Simulation summary

Calculations on PZO (Amm2) (+0.8% biaxial strain parallel to (001)) with LAK yield a calculated band gap of 3.26 eV.
With DFT-HSE06, we obtain for a sheet of AuInS2 (on the lattice of AuInSe2) a calculated band gap of 0.00 eV.
Calculations on K1 Se2 Ti1 (R3m) (-3% biaxial strain parallel to (0001)) with DFT-PBEsol yield a calculated band gap of 0.00 eV.
Calculations on Pb2SnTiO6 (P4/mmm) with rSCAN yield a calculated band gap of 2.68 eV.
Calculations on Br1 N1 Tc1 (P-6m2) with rVV10 yield a calculated band gap of 0.00 eV.
With DFT-HSE06, we obtain for a 2D slab of Hf1 Se8 W1 Zr2 a calculated band gap of 0.00 eV.
With DFT-r2SCAN, we obtain for Y3GeN3O2 (Fmm2) a calculated band gap of 2.72 eV.
Calculations on Hf2 K1 La1 O6 (I-42m) with r2SCANh yield a calculated band gap of 5.44 eV.
Calculations on WMoTe4 (P-6m2) (-0.5% biaxial strain in the (0001) plane) with LDA (VWN) yield a calculated band gap of 0.70 eV.
Calculations on Cs2IBr (Fm-3m) (-1.6% biaxial strain in the (001) plane) with PBEsol0 yield a calculated band gap of 5.86 eV.
Calculations on hafnium orthosilicate (P-6m2) (-1% biaxial strain parallel to (10-10)) with r2SCAN+D3(BJ)-ATM yield a calculated band gap of 5.32 eV. Measurements on unstrained HfSiO4 (amorphous) find a band gap of 6.0 eV.
With optB86b-vdW, we obtain for Al2 N1 P1 (R3m) (-1.5% biaxial strain parallel to (0001)) a calculated band gap of 0.00 eV.
Calculations on Pt1 S1 Se3 V1 (P3m1) with rev-vdW-DF2 yield a calculated band gap of 0.00 eV.
With WC, we obtain for Bi1 Cu3 S3 (R-3) (-0.8% biaxial strain parallel to (0001)) a calculated band gap of 0.67 eV. In the lab, unstrained Bi1 Cu3 S3 (P212121) shows an optical gap of 1.4 eV (direct forbidden Tauc fit, optical absorption).
With HSE06@PBE, we obtain for Ge3Si3N8 (P-6) (-1% uniaxial strain along [0001]) a calculated band gap of 4.78 eV.
With DFT-PBEsol, we obtain for Co1 Mo3 Ru3 (R3m) a calculated band gap of 0.00 eV.
Calculations on a 2D slab of cuprous chloride with DFT-HSE06 yield a calculated band gap of 3.27 eV.
With DFT-PBE, we obtain for Li1 Na1 Nb2 O6 (R3) (uniaxially strained by -1.5% along [0001]) a calculated band gap of 3.21 eV.
With PBE0@PBE, we obtain for S1 Te1 W1 (Pm) (+2% biaxial strain parallel to (001)) a calculated band gap of 1.28 eV.
With HSE06@PBE, we obtain for ferroelectric LiNbO3 (R3c) (+1% uniaxial strain along [1-100], other dimensions held) a calculated band gap of 5.44 eV. As measured, unstrained LiNbO3 (trigonal, R3c) has a band gap of 4.2 eV (single crystal).
With HSE06@PBE, we obtain for antifluorite Rb2S (Fm-3m) (-3% biaxial strain in the (001) plane, other dimensions held) a calculated band gap of 3.01 eV.
Calculations on O9 Pb3 Ti2 Zr1 (Pm) with rSCAN yield a calculated band gap of 2.40 eV.
Calculations on rock-salt ScAs (Fm-3m) (+1% biaxial strain in the (001) plane) with DFT (LDA) yield a calculated band gap of 0.00 eV. In the lab, unstrained ScAs (Fm-3m) shows a band gap of 0 eV (metallic, no gap).
With DFT-PBEsol, we obtain for LiSr2LaTi4O12 (I4/mmm) a calculated band gap of 1.96 eV.